Simulation summary

| Formula | Space group | Case | Theory | Remark | Result | lab value |
|---|---|---|---|---|---|---|
| Ag3TaSSe3 | R3m | biaxial ε∥ = -1%, (11-20) plane | DFT-HSE06 | - | V/N 30.2 Å³ per atom | - |
| Rb2PuCl6 | P-3m1 | - | HISS | - | harmonic mean of the directional hole effective masses 3.449 m₀; max. atomic spin moment ms 3.931 μ_B | - |
| USSe | Pnma | uniaxially strained by +1.5% along [100] | DFT-HSE06 | - | V/N 22.2 Å³ per atom | - |
| C34H24S2 | C2/c | - | rVV10 | - | formation enthalpy -0.05 eV atom⁻¹ | - |
| TiO2(B) | - | uniaxially strained by -0.5% along [100] | GFN1-xTB (tight binding) | doubtful | harmonic mean of the directional hole effective masses 2.994 m₀ | unstrained TiO2 (anatase, I41/amd): hole mass = 0.8 m_e (298 K) |
| ZrPtS4 | P2/m | - | optB88-vdW | doubtful | harmonic mean of the directional hole effective masses 0.648 m₀ | - |
| Mn4FePtNi4 | P4mm | +1.6% biaxial strain in the (001) plane, other dimensions held | HISS | - | calculated band gap Eg 0.00 eV | - |
| NiCuAl2 | Cmme | - | DFT-HSE06 | - | V/N 12.6 Å³ per atom | - |
| Ca2HfO4 | I4/mmm | - | MACE-MPA-0 (machine-learned potential) | - | lowest optical phonon frequency at Γ (imaginary shown as negative) -122.8 1/cm | - |
| rhombohedral S | - | biaxial ε∥ = -1.5%, (11-20) plane | rev-vdW-DF2 | - | median optical transition energy 4.684 eV; energy relative to the unstrained structure 1.175 meV atom⁻¹; average in-plane normal stress (+ tensile, − compressive) -0.495 GPa | - |
| Pb4SSe3 | R-3m | - | revPBE0 | - | calculated minimum direct band gap 1.417 eV | - |
| baddeleyite-type TaNO | - | - | DFT-HSE06 | - | a 4.966 angstrom; b lattice parameter 5.027 angstrom; c-axis length 5.170 angstrom; ρ 11.01 g/cc; average nearest-neighbor distance ⟨dNN⟩ 2.022 angstrom; lattice parameter β (conventional cell) 99.72 ° | a = 4.968, b = 5.037, c = 5.185 Å (powder, on the paper's own axes) |
| hexagonal WC | P-6m2 | - | rSCAN | - | formation enthalpy -0.26 eV atom⁻¹ | formation enthalpy = -40.1 kJ/mol (at 298 K, by combustion calorimetry) |
| Pd5ZnBi | P4/mmm | - | PET-MAD-S 1.6 (machine-learned potential) | - | lowest optical phonon frequency at Γ (imaginary shown as negative) 81.37 1/cm | - |
| LiAlC4N4 | P-43m | - | WC | - | calculated minimum direct band gap 5.973 eV | - |
| Zr5TaGe4 | P4/m | biaxial ε∥ = -2%, (001) plane | DFT-PBEsol | - | V/N 18.0 Å³ per atom | - |
| LaAgAsF | P4/nmm | - | DFT-PBEsol | - | formation enthalpy -1.91 eV atom⁻¹ | - |
| MgBeZn2O4 | I-42m | - | MACE-MPA-0 (machine-learned potential) | - | lowest optical phonon frequency at Γ (imaginary shown as negative) 155.1 1/cm | - |
| Mg2GaAl2 | P2/m | - | HSEsol+SOC | - | calculated band gap Eg 0.00 eV | - |
| ordered In0.375Ga0.625P0.625As0.375 | Pmm2 | - | MACE-MPA-0 (machine-learned potential) | - | θD from the mean sound velocity 307.8 K | - |
| Pt2Al3 | P-3m1 | - | DFT-HSE06 | - | calculated band gap Eg 0.00 eV | - |
| SrPdSn3 | I4mm | - | OFR2 | - | V/N 25.8 Å³ per atom | volume = 25.77 Å³/atom (diffraction) |
| Mn2Fe2Ni3 | R3m | at p = 5 GPa | DFT-PBEsol | - | a 2.417 angstrom; c-axis length 41.92 angstrom; ρ 9.338 g/cc; average nearest-neighbor distance ⟨dNN⟩ 2.399 angstrom; shortest Fe nearest-neighbour distance 2.355 angstrom; longest Fe–X distance (X = first-shell neighbor) 2.456 angstrom | - |
| AuPd2In2 | I4mm | - | optB88-vdW | - | density of states N(E) averaged over approximately EF ± 0.2 eV 0.389 states/eV per atom | - |